KHO (Cmc21) | PET-MAD-S 1.6 (machine-learned potential) | volume: 13.6 Å³ per atom [observed: KHO (P21/c): volume = 14.04 Å³/atom (diffraction)]
RhCu2Al3 (P4/mmm) | rSCAN | density of states within about 0.2 eV of the Fermi level: 0.331 states/eV per atom
La4Ni4As2SbP (Imm2) | r²SCAN | formation energy: -1.14 eV per atom
NaAgS (F-43m) | PBEsol0 | calculated smallest direct gap: 1.940 eV